First-principles data

B3 beryllium selenide
functional: PBEsol
mean electronic dielectric constant ε$_∞$: 6.123
directionally averaged long-wavelength refractive index: 2.474
optical anisotropy Δn (n$_e$ − n$_o$): 0.000
expt.: electronic permittivity = 6.1

Al4AsP3 (P-43m)
functional: PBE
mean electronic dielectric constant ε$_∞$: 8.460
directionally averaged long-wavelength refractive index: 2.909
optical anisotropy Δn (n$_e$ − n$_o$): 0.000

K2AgGaF6 (Fm-3m)
functional: PBE
mean electronic dielectric constant ε$_∞$: 2.332
directionally averaged long-wavelength refractive index: 1.527
optical anisotropy Δn (n$_e$ − n$_o$): 0.000

monoclinic ScGa$_3$Al$_2$N$_6$ (scandium gallium aluminum nitride) (Cm)
functional: PBEsol
mean electronic dielectric constant ε$_∞$: 5.635
directionally averaged long-wavelength refractive index: 2.374

orthorhombic PbGeCl$_4$ (Pmn2$_1$)
functional: PBE
mean electronic dielectric constant ε$_∞$: 3.662
directionally averaged long-wavelength refractive index: 1.914

tetragonal lead titanate (P4mm)
functional: PBEsol
mean electronic dielectric constant ε$_∞$: 7.195
directionally averaged long-wavelength refractive index: 2.682
expt.: electronic permittivity = 6.25, refractive index = 2.75 (tetragonal, at 589 nm)

monoclinic MgZn$_2$CdO$_4$ (magnesium zinc cadmium oxide) (Pm)
functional: PBEsol
remark: doubtful
mean electronic dielectric constant ε$_∞$: 4.886
directionally averaged long-wavelength refractive index: 2.210

trigonal AlGa$_2$B$_3$N$_3$P$_3$ (P31m)
functional: PBE
remark: doubtful
mean electronic dielectric constant ε$_∞$: 7.769

TiSiCO6 (P2)
functional: PBEsol
mean electronic dielectric constant ε$_∞$: 3.164
directionally averaged long-wavelength refractive index: 1.779

orthorhombic BeCd$_2$SSe$_2$ (Imm2)
functional: PBEsol
remark: doubtful
mean electronic dielectric constant ε$_∞$: 7.011
directionally averaged long-wavelength refractive index: 2.648

PbZrO3 (P4mm)
functional: PBE
mean electronic dielectric constant ε$_∞$: 6.020
directionally averaged long-wavelength refractive index: 2.454
optical anisotropy Δn (n$_e$ − n$_o$): -0.074
expt.: PbZrO3 (Pbam): electronic permittivity = 4.8, refractive index = 2.2 (at 589 nm, greatest principal value)

tetragonal titanium orthosilicate (TiSiO$_4$) (I4$_1$md)
functional: PBEsol
mean electronic dielectric constant ε$_∞$: 5.903
directionally averaged long-wavelength refractive index: 2.430

α-beryllium chloride (Ibam)
functional: PBE+D3(BJ)
mean electronic dielectric constant ε$_∞$: 2.650
directionally averaged long-wavelength refractive index: 1.628
expt.: BeCl2 (phase not stated): refractive index = 1.719 (293 K)

rhombohedral yttrium scandate (YScO$_3$) (R$\bar{3}$)
functional: PBEsol
mean electronic dielectric constant ε$_∞$: 4.518
directionally averaged long-wavelength refractive index: 2.126
optical anisotropy Δn (n$_e$ − n$_o$): -0.072

monoclinic HfGe$_2$Si$_3$N$_8$ (Pm)
functional: PBEsol
mean electronic dielectric constant ε$_∞$: 5.190
directionally averaged long-wavelength refractive index: 2.278

tetragonal Si$_5$GeN$_8$ (I$\bar{4}$)
functional: PBEsol
mean electronic dielectric constant ε$_∞$: 4.901

rhombohedral Y$_2$AlGaO$_6$ (yttrium aluminum gallium oxide) (R3)
functional: PBEsol
mean electronic dielectric constant ε$_∞$: 4.366
directionally averaged long-wavelength refractive index: 2.089
optical anisotropy Δn (n$_e$ − n$_o$): -0.062

orthorhombic zirconium disulfide (ZrS$_2$) (Pca2$_1$)
functional: PBEsol
remark: doubtful
mean electronic dielectric constant ε$_∞$: 13.47
directionally averaged long-wavelength refractive index: 3.670
expt.: ZrS2 (P-3m1): electronic permittivity = 9.23 (in the basal plane, infrared reflectivity), refractive index = 1.74 (along c)

orthorhombic Cu$_3$TaSe$_2$S$_2$ (Cmm2)
functional: PBE
mean electronic dielectric constant ε$_∞$: 6.428
directionally averaged long-wavelength refractive index: 2.535

AsPI6 (R3)
functional: PBE+D3(BJ)
mean electronic dielectric constant ε$_∞$: 8.899
directionally averaged long-wavelength refractive index: 2.983

YbMg2SbBi (P3m1)
functional: PBE
remark: doubtful
mean electronic dielectric constant ε$_∞$: 12.74
directionally averaged long-wavelength refractive index: 3.570

orthorhombic SiGe$_2$N$_4$ (Imma)
functional: PBEsol
mean electronic dielectric constant ε$_∞$: 6.270
directionally averaged long-wavelength refractive index: 2.504

orthorhombic NaH$_2$N
functional: r2SCAN
mean electronic dielectric constant ε$_∞$: 2.405
directionally averaged long-wavelength refractive index: 1.551

trigonal tin dioxide (SnO$_2$) (P3$_2$21)
functional: PBEsol
mean electronic dielectric constant ε$_∞$: 3.966
directionally averaged long-wavelength refractive index: 1.992
expt.: SnO2 (rutile, P42/mnm): electronic permittivity = 3.92 (low temperature); SnO2 (tetragonal, P42/mnm): refractive index = 1.997 (293 K)